When Ge$_{2}$Cd$_{2}$SeTe$_{3}$ (P3m1) (lattice fixed to that of Ge$_{2}$Zn$_{2}$SeTe$_{3}$) is calculated with rev-vdW-DF2, the average DOS within approximately ±0.2 eV of the Fermi level is 0.298 states/eV per atom.
We ran r²SCAN on BaVAs$_{2}$O$_{8}$ (C2/m) ((001) biaxial strain, ε = +0.5%) and found that its a is 8.250 Å, its b lattice parameter is 5.472 Å, its c is 7.754 Å, its calculated density is 4.439 g cm⁻³, its average nearest-neighbor distance ⟨d$_{NN}$⟩ is 1.797 Å and its smallest first-neighbour distance of vanadium is 1.867 Å.
We ran r²SCAN on CuIn$_{4}$AlO$_{8}$ (F$\bar{4}$3m) (remark: doubtful: the average over energy may be far from the value at the Fermi level itself, and can even change the other way) and found that its spin polarisation of the electronic states near the Fermi level is -38.69 %.
When Cs$_{2}$SiH$_{6}$ (Fm$\bar{3}$m) (-2% uniaxial strain parallel to [001]) is calculated with HSE (remark: doubtful), the directionally averaged hole effective mass (harmonic mean) is 1.902 m0.
We ran r²SCAN on Sr$_{2}$AlNbO$_{6}$ (Fm$\bar{3}$m) ((001) biaxial strain, ε = -3%) and found that its average volume per atom is 11 Å3/atom.
Measurements on EuAg (Pnma) find a = 8.037, b = 4.764, c = 6.258 Å (diffraction, on the paper's own axes). We ran GGA-PBEsol on EuAg (Pnma) and found that its a is 7.685 Å, its b lattice parameter is 4.678 Å, its c is 6.023 Å, its calculated density is 7.971 g cm⁻³ and its average nearest-neighbor distance ⟨d$_{NN}$⟩ is 3.019 Å.
We ran PBEsol+SOC on Co$_{4}$Rh (I4/m) and found that its net magnetic moment μ is 1.5 μB/atom.
We ran GGA-PBEsol on SrSnO$_{3}$ (Imma) (+3.6% uniaxial strain parallel to [010]) and found that its conduction-band effective mass is 0.35 m0.
When Ca2NiCu3Ga4 (P-4m2) is calculated with r²SCAN+rVV10, the ΔH$_{f}$ is -0.4 eV per atom.
When Mg$_{2}$NiCu$_{3}$ (R$\bar{3}$m) is calculated with PET-OMat-S (machine-learned potential), the lowest zone-center optical phonon frequency (negative if imaginary) is 98.44 cm⁻¹.
We ran PET-OMAD-S (machine-learned potential) on Sc$_{8}$ZrP$_{6}$ (R$\bar{3}$) (P = 1.5 GPa) and found that its elastic constant C$_{44}$ is 55.80 GPa, its ν (Hill average) is 0.269, its polycrystalline P-wave velocity is 6.203 km s⁻¹, its isotropic aggregate V$_{S}$ is 3.487 km s⁻¹ and its Debye temperature from elastic constants is 428.3 K.
We ran GGA-PBEsol on PtPd$_{3}$P (C2/m) ((001)-plane biaxial strain: +2%, cell clamped out of plane) and found that its average DOS within approximately ±0.2 eV of the Fermi level is 0.456 states/eV per atom, its strain energy is 15.74 meV/atom and its mean biaxial stress (tension positive) is 8.422 GPa.
When B4NP2As (Pmm2) is calculated with mBEEF, the average volume per atom is 11 Å3/atom.
When Fe$_{5}$PtNi$_{6}$ (Cmmm) is calculated with r²SCAN, the average DOS within approximately ±0.4 eV of the Fermi level is 0.625 states/eV per atom, the spin polarisation of the electronic states near the Fermi level is -54.17 % and the maximum site-projected spin moment is 3.013 μ_B.
We ran optB88-vdW on LaMnNP (P4/nmm) (spins ferromagnetic) and found that its average DOS within approximately ±0.4 eV of the Fermi level is 0.459 states/eV per atom, its spin polarisation of the electronic states near the Fermi level is -12.17 % and its maximum site-projected spin moment is 1.405 μ_B.
When Ru$_{2}$HfVN$_{4}$ (R3m) is calculated with v2-sregTM, the computed VBM–CBM gap is 0.0 eV.